crystal & space group & system & method & remark & result & observed \\
\hline
CsGeBiI6 & P312 & - & GGA-PBEsol & - & C33 8.54 GPa; C44 4.07 GPa; Voigt-Reuss-Hill Poisson ratio ν$_{VRH}$ 0.349; longitudinal sound velocity v$_l$ (polycrystalline) 1.756 km s⁻¹; polycrystalline transverse sound velocity 0.845 km s⁻¹; Debye temperature Θ$_D$ from the average sound velocity 77.22 K & - \\
ZrRuCoMg & F-43m & on the lattice of ZrRuCoAl & AM05 & - & magnetic moment per atom 0.00 μB/atom & - \\
SrAg$_2$SnS$_3$Se & P2$_1$ & - & HSE & doubtful: it includes the strain energy of another functional's geometry & total energy with respect to the P1-ordered phase -0.712 meV/atom & - \\
GeSSe & Pm & - & rev-vdW-DF2 & - & volume 21.4 Å3/atom & - \\
ordered HgSe$_{0.5}$Te$_{0.5}$ & P-4m2 & P-4m2 order with 67% unlike pairs & HSE & - & computed bandgap 0.00 eV & - \\
Ga$_3$Se$_2$S & P3m1 & -1.5% biaxial strain in the (0001) plane & PBEsol+D3(BJ) & - & hole effective mass (harmonic mean over directions) 0.271 m_e; E(ε) − E(0) 4.396 meV/atom; avg. in-plane stress (+ = tension) -2.024 GPa & - \\
Co2Pt2Cu & Imm2 & - & r²SCAN & - & magnetic moment per atom 0.88 μB/atom & - \\
ordered Zr$_{0.5}$Hf$_{0.5}$S$_{1.75}$Se$_{0.25}$ & Cm & - & r²SCAN & - & mass density 4.910 g/cc; mean NN distance 2.557 Å; lattice parameter a 12.70 Å; b lattice parameter 7.453 Å; length of lattice vector c 7.322 Å; conventional-cell β 124.7 ° & - \\
intermetallic W$_2$Pt$_4$CuNi & P4/nmm & - & MACE-MPA-0 (machine-learned potential) & - & C44 120.8 GPa; Voigt-Reuss-Hill Poisson ratio ν$_{VRH}$ 0.338; longitudinal sound velocity v$_l$ (polycrystalline) 4.848 km s⁻¹; polycrystalline transverse sound velocity 2.401 km s⁻¹; Debye temperature Θ$_D$ from the average sound velocity 329.1 K & - \\
MgTa$_2$S$_4$ (magnesium tantalum sulfide) & Pnnm & - & SOGGA & - & volume 17.3 Å3/atom & - \\
MgB$_2$O$_4$ (magnesium metaborate) & I4/m & - & mTASK & doubtful & hole effective mass (harmonic mean over directions) 3.791 m_e & - \\
B1 tantalum(IV) carbide & - & - & DFT-LDA & - & volume 10.7 Å3/atom & volume = 11.04 Å³/atom (diffraction) \\
intermetallic FeCo$_2$Sn & P4/mmm & - & DFT-LDA & doubtful: it relaxed to a cell whose proportions differ from the given one's by over 8% & formation energy per atom 0.04 eV per atom & - \\
Sc2Ti2ReAl3 & I-4m2 & - & DFT-LDA & doubtful: it includes the strain energy of another functional's geometry & formation energy per atom -0.40 eV per atom & - \\
CaRh$_2$O$_6$ (calcium rhodium oxide) & P-31m & on the lattice of SrRh2O6 & TM & - & computed bandgap 0.00 eV & - \\
intermetallic CrIrCoSn & F-43m & - & SOGGA & - & formation energy per atom -0.02 eV per atom & - \\